Calculated properties

- C3IN (P21/m): rVV10 (remark: without LO-TO splitting) highest optical phonon frequency at Γ 2232 cm-1
- Mn3Si (Fm-3m): LDA N(E) within ~0.2 eV of EF 1.240 states/eV per atom, mean Fermi velocity ⟨vF⟩ 1.684 10⁵ m/s, spin polarization ratio near the Fermi energy 51.88 %, maximum local spin moment 1.763 μB; vs measured: ordered moment 1.72 μB (for Mn, the larger of two Mn sites' moments, at a low temperature, by neutron diffraction, on a single crystal)
- La2Co2SnSi (P4mm): N12 E_f -0.7 eV/atom
- NiAs-type ScTe (P63/mmc, No. 194), +3% uniaxial strain along [11-20], other dimensions held: r²SCAN N(E) within ~0.2 eV of EF 0.813 states/eV per atom
- Mg2AuRh (P4/mmm, No. 123): PET-OMAD-S (machine-learned potential) lowest Γ-point phonon frequency excluding acoustic modes (imaginary reported as negative) 95.56 cm-1
- Cd5STe3Se (P1, No. 1): HSE06 Se–neighbour distance averaged over the 4 closest atoms 2.677 Å
- Co2B (I4/mcm, No. 140), +0.8% biaxial strain in the (001) plane: PBEsol+DMFT largest persistent d-electron local moment in the paramagnet 0.463 μB, maximum instantaneous local moment of a d shell 1.498 μB, effective mass enhancement 1.792
- B2NP (P-4m2), -1.2% biaxial strain in the (110) plane: PET-OMat-S (machine-learned potential) direction-averaged lattice contribution to the thermal conductivity at 300 K 85.12 W m⁻¹ K⁻¹, lattice thermal conductivity perpendicular to the c axis at 300 K 89.63 W m⁻¹ K⁻¹, lattice thermal conductivity κL along c at 300 K 76.10 W m⁻¹ K⁻¹, mean κ_lat of the monoisotopic crystal at T = 300 K 90.38 W m⁻¹ K⁻¹
- CsWBr6 (R-3m, No. 166), +3% biaxial strain in the (0001) plane: HSE06 volume 39 Å³/atom
- HfVNi2Ge4 (P4mm): PET-OMat-S (machine-learned potential) (remark: without LO-TO splitting) highest optical phonon frequency at Γ 269 cm-1
- Li5Ni (P-62m, No. 189): LDA volume 14 Å³/atom
- TiNiAg (I4mm, No. 107): BLYP (remark: doubtful: it includes the strain energy of another functional's geometry) E_f -0.1 eV/atom